Calculations on Co₂PdSi₂ (space group No. 156) with PET-OMat-S (machine-learned potential) yield a formation energy from the elements of -0.13 eV per atom. Calculations on Fe₉Al₂Zn (space group No. 164) with r2SCAN meta-GGA yield a density of states N(E) averaged over approximately E_F ± 0.4 eV of 0.516 states/eV per atom, an electron spin polarization in an energy window around E_F of -57.83 %, a Voigt–Reuss–Hill shear modulus of 49.93 GPa, an E_Hill of 136.4 GPa, an elastic stiffness c11 of 306.8 GPa and an elastic stiffness c12 of 122.1 GPa. Calculations on Hf₄Si₂AsS (space group No. 187) with revTPSS yield a density of states N(E) averaged over approximately E_F ± 0.2 eV of 0.339 states/eV per atom. Calculations on KTlI₂ (space group No. 166) with r2SCAN meta-GGA yield a V/N of 44.4 Å3/atom. Calculations on Ti₃Cr₂C₂N₃ (space group No. 107) (under an applied pressure of 8 GPa) with DFT (PBEsol) yield a cell length a of 2.920 Å, a unit-cell edge length c of 20.70 Å, a ρ of 5.903 g/cm3, an avg. NN distance r_NN of 2.038 Å, a d_min(Ti–first shell) of 2.048 Å and a longest Ti–neighbour distance in the first coordination sphere of 2.135 Å. Calculations on Ga₂AlTe₄ (space group No. 5) with WC (remark: doubtful: it includes the strain energy of another functional's geometry) yield a configurational energy (I-42m ordering taken as zero) of 19.43 meV/atom. Calculations on OsAs₆O₁₂ (space group No. 148) with rev-vdW-DF2 yield a net magnetization of 0.10 μ_B/atom. With HSE06 hybrid DFT, we obtain for B11 TiAg (space group P4/nmm) (remark: doubtful: it includes the strain energy of another functional's geometry) a formation energy from the elements of -0.04 eV per atom. Experiment gives it a formation enthalpy of -3.199 kJ/mol (powder, direct synthesis calorimetry). Calculations on ZrTiTe₄ (space group No. 10) with r2SCAN+D3(BJ) yield a d_min(Zr–first shell) of 2.872 Å and a longest Zr–neighbour distance in the first coordination sphere of 2.881 Å. Calculations on Ru2Ni6Si3Ge (space group Pm) (-0.5% biaxial strain in the (100) plane) with DFT (PBEsol) yield a V/N of 11.5 Å3/atom. Calculations on C₂₂H₁₇N (space group No. 5) (under an applied pressure of 4 GPa) with HSE06+D3 yield a cell length a of 10.33 Å, a b-axis lattice constant of 11.12 Å, a unit-cell edge length c of 5.592 Å, a ρ of 1.534 g/cm3, an avg. NN distance r_NN of 1.123 Å and a d_min(H–first shell) of 1.074 Å. Calculations on ruthenium (space group No. 166) with PET-OMat-S (machine-learned potential) yield a V/N of 13.8 Å3/atom. Measurements on Ru (P63/mmc) find a volume of 13.55 Å³/atom (diffraction).